1. RbAuO$_2$ [No. 63]: PBEsol density 6.023 g/cm3, mean nearest-neighbor separation 2.216 angstrom, a-axis length 4.693 angstrom, b-axis lattice constant 12.15 angstrom, lattice parameter c 6.082 angstrom, mean Rb-site bond distance (CN = 6) 2.916 angstrom [expt.: density = 6.2 g/cm³ (KCuO2 type, X-ray diffraction), a = 4.56, b = 12.3, c = 5.96 Å (diffraction, on the paper's own axes)]
2. Sc$_3$CdIr$_4$Rh$_4$Al$_4$ [No. 215]: SOGGA theoretical bandgap 0.00 eV
3. YAlN$_2$ [No. 12]: PBEsol atomic volume 11.7 Å^3/atom
4. TiCo2CuAl2 [Amm2]: EAM (force field) (remark: doubtful: it relaxed to a cell whose proportions differ from the given one's by over 8%) atomic volume 14.1 Å^3/atom
5. carbon disulphide (CS$_2$) [No. 62]: mTASK theoretical bandgap 3.95 eV
6. Au3Ga [Pnma]: PBEsol E$_f$ -0.12 eV/atom
7. CsOsF6 [R-3m], +0.5% uniaxial strain along [1-100]: OFR2 (remark: doubtful) m$_h$* (harmonic average over directions) 9.082 m0
8. CrO [P42/mmc]: SevenNet-0 (machine-learned potential) (remark: not the ground state) atomic volume 12.5 Å^3/atom
9. A15 V$_3$Al, +1.5% (001) biaxial strain: PBEsol average DOS within approximately ±0.2 eV of the Fermi level 1.589 states/eV per atom, half-trace of the in-plane stress tensor (compression negative) 1.024 GPa
10. C$_{10}$H$_6$Ga$_2$F$_4$N$_4$ [No. 12]: r2SCAN+D3(BJ) CBM effective mass 3.20 m0
11. NiPtAuZn [No. 123], ISPIN = 1: r2SCAN a-axis length 3.948 angstrom, lattice parameter c 7.257 angstrom, density 15.15 g/cm3, mean nearest-neighbor separation 2.654 angstrom
12. PbH$_2$S$_2$ [No. 164]: HSE06+BSE binding energy of the lowest zero-momentum exciton 0.319 eV, n$_{BSE}$(589 nm) 2.860
13. Rb3Cl2Br [P-3m1], on the lattice of K3Cl2Br: PBEsol+D3 CBM effective mass 0.39 m0
14. Mg3S2Te [P63mc]: r2SCAN Debye temperature Θ$_D$ from the average sound velocity 282.4 K
15. W$_6$Ru$_7$ [No. 166]: PBEsol+DMFT max. long-lived d moment (PM state) 0.129 μ_B, largest instantaneous d-electron local moment 1.570 μ_B, effective mass enhancement 1.105
16. VTe$_3$ [No. 63], at 1 GPa: r2SCAN+D3(BJ) a-axis length 3.515 angstrom, b-axis lattice constant 13.00 angstrom, lattice parameter c 8.415 angstrom, density 7.492 g/cm3, mean nearest-neighbor separation 2.723 angstrom
17. VTaS$_4$ [No. 18]: PBEsol+DMFT max. long-lived d moment (PM state) 1.356 μ_B, largest instantaneous d-electron local moment 2.150 μ_B, effective mass enhancement 2.509
18. LaCu$_3$O$_4$ [No. 223], at 12 GPa: HSE06 theoretical bandgap 0.00 eV
19. Sn4GeS4Se6 [P3m1], +1.2% uniaxial strain along [0001]: r2SCAN+D3(BJ) E(ε) − E(0) 0.201 meV atom⁻¹, tension-positive uniaxial stress 0.310 GPa
20. TaPd$_2$In [No. 123]: vdW-DF-cx (remark: doubtful: the cell is unstable against strain in DFT) c$_{11}$ 136.2 GPa, c$_{12}$ 164.9 GPa, c$_{13}$ 149.8 GPa, c$_{33}$ 182.5 GPa, c$_{44}$ 54.79 GPa
21. Cu$_2$GeSTe$_2$ [No. 44]: r2SCAN+SOC average DOS within approximately ±0.2 eV of the Fermi level 0.234 states/eV per atom
22. AuCd2SnBi [P3m1]: WC E$_f$ 0.01 eV/atom
23. Ta$_4$WCr$_3$N$_4$ [No. 38]: PBEsol (remark: without LO-TO splitting) top zone-centre optical mode 640 cm-1
24. K$_2$Li$_2$RhO$_4$ [No. 12]: HSE06 net spin moment 0.11 μB/atom
25. carbon diselenide (CSe$_2$) [No. 136]: r2SCAN+D3(BJ) density 3.059 g/cm3, mean nearest-neighbor separation 1.690 angstrom, a-axis length 5.621 angstrom, lattice parameter c 5.839 angstrom, average Se-site bond length (first coordination sphere) 1.690 angstrom
26. Ru$_2$CoPt$_4$Ti [No. 123]: HISS (remark: not the ground state) net spin moment 0.78 μB/atom
27. SrFeSn$_3$ [No. 107]: SCAN+rVV10 net spin moment 0.38 μB/atom
28. Na6CdSn2 [C2/m], -1% biaxial strain in the (100) plane: r2SCAN longest Na–X distance (X = first-shell neighbor) 4.032 angstrom, out-of-plane strain ε$_⊥$ for the (100) orientation 0.549 %
29. Na$_2$Zn$_2$AsP [No. 115]: PET-OMAD-S (machine-learned potential) (remark: without LO-TO splitting) top zone-centre optical mode 298 cm-1
30. LiIrPb$_2$O$_6$ [No. 146]: HISS atomic volume 11.9 Å^3/atom
31. C12H28NiP2Se4 [P21/c], at 6 GPa: r2SCAN (remark: doubtful) CBM effective mass 2.12 m0
32. V6SnSi [Pm-3]: PBEsol VRH Poisson's ratio 0.346, longitudinal wave speed c$_L$ in a polycrystal 6.342 km/s, polycrystalline shear wave velocity 3.074 km/s, Debye temperature Θ$_D$ from the average sound velocity 430.4 K